Simulation summary

When Pb3Sc4O9 (R3) is calculated with HSE, the calculated band gap Eg is 3.21 eV.

We ran HSE on Ba₂CaO₆Tc (I4/m) (remark: doubtful: it includes the strain energy of another functional's geometry) and found that its formation energy is -2.38 eV/atom.

When CoIn₄La (Cmcm) is calculated with GGA-PBEsol, the volume is 22.1 Å3/atom.

We ran HSE on FeGaO3 (P63/mmc) and found that its largest local magnetic moment (spin contribution) is 4.255 Bohr magnetons and its median of the energy distribution of optical transitions is 8.223 eV. In experiments on FeGaO3 (Pc2_1n, Pna21), the ordered moment is 4.5 μB (for Fe, Fe2 site).

We ran r²SCAN-L on Au₂GeS₄Zn (Pmn2₁) (remark: doubtful: it includes the strain energy of another functional's geometry) and found that its formation energy is -0.31 eV/atom.

We ran r²SCAN on cesium iodate (R3m) ((0001) biaxial strain, ε = -1.6%) and found that its lattice constant a is 6.515 Å, its lattice constant c is 8.178 Å, its ρ_calc is 5.101 g/cm^3 and its strain along the (0001) plane normal is 1.106 %. Experimentally, unstrained CsIO3 (R3m) has a = 6.605 Å. Experimentally, unstrained CsIO3 (phase not stated) has a density of 4.85 g/cm³ (298 K).

We ran HSE on HfLa₂O₆Pb (R3) (lattice fixed to that of La₂PbTiO₆) and found that its threshold energy for strong absorption (10 per micrometer) is 4.497 eV, its R at 589 nm is 12.63 %, its real part of the complex refractive index at 589 nm is 2.103, its imaginary part of the refractive index at 589 nm is 0.000, its real part of the complex refractive index at 193 nm is 2.585 and its imaginary part of the refractive index at 193 nm is 0.693.

When HgPb₂Se₅Zn₂ (R3m) is calculated with r²SCAN, the formation energy is -0.53 eV/atom.